Computed values

According to r²SCAN, Pt₄Os(101̄1) surface in R3̄m, No. 166 (9.5 Å thin film) has a calculated band gap of 0.00 eV. According to GGA-PBE, the (11-20) surface of R8 Ge in R-3 (7.5 Å film, hydrogen-capped) has a calculated band gap of 0.98 eV. At the HSE level, Al₈AsP₃Sb₄ in R3m, No. 160 shows a calculated band gap of 1.08 eV. At the GGA-PBE level, the (010) surface of Ga2Al2P3As in Cm (3.9 Å film) shows a calculated band gap of 2.04 eV. At the HSE03 level, Bi₂Te₃ in R3̄m, No. 166 shows a calculated band gap of 0.45 eV. As measured, Bi2Te3 (R-3m) has a band gap of 0.14 eV (rhombohedral, ceramic, 300 K, FTIR optical absorption). At the PBEsol+D3(BJ) level, Ga₃PAs₂(100) surface in Pmn2₁, No. 31 (4.0 Å thin film) shows a calculated band gap of 1.68 eV. According to PBE0@PBE, In₄Tl₄ICl₃Br₄ in I4mm, No. 107 has a calculated band gap of 2.94 eV. At the HSE06@PBE level, the (11-20) surface of Pb2SnS2Se in P3m1 (8.5 Å film) shows a calculated band gap of 1.57 eV.